PET-MAD-S 1.6 (machine-learned potential) gives Sn₂GeSi (#115) a volume of 28.2 Å³ per atom.

r²SCAN gives KICl₂ (#166) a volume of 32.3 Å³ per atom. Experimentally, KICl2 (P21/c) has a volume of 33.47 Å³/atom (diffraction).

PBEsol gives sphalerite-type CdTe (+3% isotropic strain within the (001) plane) a volume of 34.8 Å³ per atom. As measured, unstrained CdTe (F-43m) has a volume of 34.01 Å³/atom (diffraction).

PET-OMAD-S (machine-learned potential) gives marcasite-type OsP₂ a volume of 14.6 Å³ per atom. When OsP2 (Pnnm) is measured, the volume is 14.64 Å³/atom (diffraction).

PBEsol predicts that delafossite AgInO₂ (#166) (+2.4% isotropic strain within the (0001) plane) has a volume of 15.2 Å³ per atom. Experiment gives unstrained AgInO2 (R-3m) a volume of 14.63 Å³/atom (diffraction).

MS2 gives Pt (#225) a volume of 14.9 Å³ per atom. Measurements on it find a volume of 15.08 Å³/atom (diffraction).

PBEsol predicts that zincblende HgS has a volume of 25.5 Å³ per atom. Experimentally, it has a volume of 25.05 Å³/atom (diffraction).

r²SCAN predicts that the hafnium zirconium carbide HfZrC₂ (#166) has a volume of 12.8 Å³ per atom.

PBEsol gives rocksalt TaC a volume of 11.0 Å³ per atom. In experiments on TaC (Fm-3m), the volume is 11.04 Å³/atom (diffraction).

GFN1-xTB (tight binding) predicts that BeTe (F-43m) (+0.75% biaxial strain in the (001) plane) has a volume of 21.6 Å³ per atom.

PBE+rVV10L predicts that zincblende BP has a volume of 11.7 Å³ per atom. As measured, it has a volume of 11.68 Å³/atom (diffraction).

PET-MAD-S 1.6 (machine-learned potential) predicts that epsilon-HfH₂ (#139) (remark: doubtful: it relaxed to a cell whose proportions differ from the given one's by over 8%) has a volume of 8.7 Å³ per atom. Experimentally, HfH2 (I4/mmm) has a volume of 8.77 Å³/atom (diffraction).

PET-OMAD-S (machine-learned potential) predicts that the barium strontium molybdenum oxide BaSrMo₂O₈ (#82) has a volume of 15.4 Å³ per atom.

PBEsol predicts that the Mo-Zn compound MoZn₃ (#194) has a volume of 13.9 Å³ per atom.

EAM (force field) predicts that the Ta-W-Mo compound TaWMo (#156) has a volume of 16.4 Å³ per atom.

WC gives LuAuSn (F-43m) a volume of 23.6 Å³ per atom. Measurements on it find a volume of 23.58 Å³/atom (diffraction).

PBEsol gives Mo₆SiGe (#200) a volume of 14.6 Å³ per atom.

vdW-DF-C09 predicts that the Ni-Os-Al compound Ni₃OsAl₄ (#229) has a volume of 12.4 Å³ per atom.

LDA gives the molybdenum phosphide MoP (#187) a volume of 14.0 Å³ per atom. Measurements on MoP (P-6m2) find a volume of 14.35 Å³/atom (diffraction).

LDA gives fcc Cu (-0.75% isotropic strain within the (001) plane) a volume of 10.7 Å³ per atom. As measured, unstrained Cu (Fm-3m) has a volume of 11.81 Å³/atom (diffraction).

PET-MAD-S 1.6 (machine-learned potential) predicts that LiPd (P-6m2) has a volume of 13.8 Å³ per atom. Measurements on it find a volume of 13.76 Å³/atom (diffraction).

LDA gives the gallium aluminum nitride GaAlN₂ (#123) (under 5 GPa pressure) a volume of 8.5 Å³ per atom.

PET-OMAD-S (machine-learned potential) predicts that Zn₄Te₃O (#215) has a volume of 23.0 Å³ per atom.

PBEsol gives Zr₄CN₃ (#221) a volume of 12.0 Å³ per atom.